Computed values

Task: estimate the HSE06 result for the Sc-Cu-Ga compound ScCu4Ga (space group No. 216).
Answer: GH 60.60 GPa, aggregate Young's modulus Y (VRH) 154.9 GPa, c11 180.5 GPa, c12 84.40 GPa, c44 70.76 GPa and Poisson's ratio from the Hill-averaged bulk and shear moduli 0.278

Task: estimate the PBEsol result for O2 S3 Sb2 Sr2 (space group No. 12) (remark: without LO-TO splitting).
Answer: highest phonon wavenumber at q = 0 (without LO–TO splitting) 622 cm⁻¹

Task: estimate the r2SCAN result for Br1 Ca4 I1 S1 Te1 (space group No. 10).
Answer: D_calc 3.767 g/cm^3, ⟨dNN⟩ 2.941 angstrom, cell parameter a 7.525 angstrom, lattice constant b 4.296 angstrom, lattice constant c 7.604 angstrom and conventional-cell β 109.2 deg

Task: estimate the PET-OMat-S (machine-learned potential) result for the Ti-Mo compound TiMo6 (space group No. 166).
Answer: ΔEf -0.10 eV per atom

Q: What does HSE06+D3(BJ) give for ZrNbSe2Te2 (space group P2/m)?
A: The atomic volume is 23.5 Å^3/atom.

Q: What does PET-MAD-S 1.6+D3(BJ) (machine-learned potential) give for CdHg2Zn3Se6 (space group P3m1)?
A: The atomic volume is 25.5 Å^3/atom.

Task: estimate the PBEsol result for Al3 Cu1 Ga1 In1 S8 (space group No. 160) (remark: without LO-TO splitting).
Answer: highest phonon wavenumber at q = 0 (without LO–TO splitting) 426 cm⁻¹

Task: estimate the Stillinger-Weber (force field) result for Cd3 Se3 Te1 Zn1 (space group No. 8) (under uniaxial strain of +1.5% in the [100] direction).
Answer: atomic volume 28.0 Å^3/atom

Q: What does r2SCAN+D4 give for Li1 N1 Se1 Th1 (space group No. 166)?
A: The ΔEf is -1.94 eV per atom.

Q: What does r2SCAN give for As3 Ga1 In3 N1 (space group No. 38)?
A: The atomic volume is 23.6 Å^3/atom.

Task: estimate the SevenNet-0 (machine-learned potential) result for Al3 In1 P2 Sb2 (space group No. 8) (remark: without LO-TO splitting).
Answer: highest phonon wavenumber at q = 0 (without LO–TO splitting) 394 cm⁻¹

Task: estimate the PBEsol result for Cd3S2Te (space group Imm2).
Answer: atomic volume 27.5 Å^3/atom

Task: estimate the HSE06 result for cesium palladium hydride (Cs2PdH6) (space group No. 225).
Answer: computed smallest direct gap 4.382 eV

Task: estimate the PBEsol result for the Ba-Y-Li-Ag compound Ba2Y2LiAg3 (space group No. 107).
Answer: atomic volume 27.5 Å^3/atom

Task: estimate the PBEsol result for titanium tantalum niobium carbide (TiTa4NbC6) (space group No. 156).
Answer: c33 570.1 GPa, c44 258.8 GPa, Poisson's ratio from the Hill-averaged bulk and shear moduli 0.220, polycrystalline longitudinal elastic wave velocity vl 7.213 km s⁻¹, polycrystalline transverse sound velocity 4.324 km s⁻¹ and Debye temperature from elastic constants 644.5 K

Q: What does HISS give for the Ir-Pt-Al compound IrPtAl4 (space group No. 12)?
A: The atomic volume is 14.1 Å^3/atom.

Task: estimate the HSE06 result for the Hf-Zn-Cd-Ga compound Hf3ZnCd2Ga6 (space group No. 12).
Answer: density of electronic states g(E) within roughly 0.4 eV on either side of the Fermi level 0.256 states/eV per atom and mixing energy relative to HfZnGa2 and HfCdGa2 in the P4/mmm structure 7.390 meV per atom

Q: What does HSE06 give for GeCu2O4 (space group C2/c)?
A: The magnetic moment per atom is 0.00 Bohr magnetons per atom.

Q: What does PBEsol+D3 give for CaMg5P4 (space group P-3m1) (+2.4% biaxial strain in the (0001) plane)?
A: The elastic strain energy is 10.41 meV per atom and the direction-averaged in-plane stress σip (positive for tension) is 3.265 GPa.

Task: estimate the DD-RSH-CAM result for strontium titanium tin oxide (Sr3Ti2SnO9) (space group No. 164) (under uniaxial strain of -2.4% in the [11-20] direction).
Answer: computed smallest direct gap 5.699 eV

Q: What does PBEsol give for the Sc-Al-In compound Sc2AlIn (space group No. 225)?
A: The ΔEf is -0.46 eV per atom.

Task: estimate the LDA result for Bi2STeCl2 (space group P3m1).
Answer: ΔEf -0.67 eV per atom

Q: What does HSEsol give for iron cobalt germanide (Fe2Co3Ge) (space group No. 164)?
A: The magnetic moment per atom is 1.83 Bohr magnetons per atom.

Task: estimate the PET-MAD-S 1.6+D3(BJ) (machine-learned potential) result for francium lutetium sulfide (FrLuS2) (space group No. 194).
Answer: K0 47 GPa

Q: What does MACE-MPA-0 (machine-learned potential) give for the Pt-Au-Zn compound Pt2AuZn3 (space group No. 123) (at a pressure of 1.5 GPa)?
A: The atomic volume is 14.9 Å^3/atom.

Task: estimate the r2SCAN result for rubidium indium molybdenum oxide (RbInMo2O8) (space group No. 164).
Answer: ΔEf -2.14 eV per atom

Task: estimate the PET-OMat-S (machine-learned potential) result for the Ca-Pd-Zn-Cd compound Ca4Pd4ZnCd (space group No. 12).
Answer: ΔEf -0.68 eV per atom

When WSe2 (P63/mmc) is measured, the volume is 20.15 Å³/atom (diffraction).
Task: estimate the HSE06+D3 result for 2H-WSe2 (space group No. 194).
Answer: atomic volume 20.2 Å^3/atom

Task: estimate the DD-PBE0 result for indium aluminum oxide (InAlO3) (space group No. 160) (+1.5% strain along the [11-20] axis, no transverse cell relaxation).
Answer: computed smallest direct gap 4.689 eV

Task: estimate the SevenNet-l3i5 (machine-learned potential) result for barium calcium silver sulfide (BaCaAg4S4) (space group No. 12).
Answer: ΔEf -0.85 eV per atom

Q: What does HLE17 give for Al2 Ga2 P3 Sb1 (space group No. 160) (shear strain of +2.25% between the [0001] and [1-100] directions)?
A: The computed smallest direct gap is 0.403 eV.

Q: What does TM give for the Zr-Pt-Zn compound Zr4PtZn (space group No. 65)?
A: The density of electronic states g(E) within roughly 0.2 eV on either side of the Fermi level is 0.735 states/eV per atom.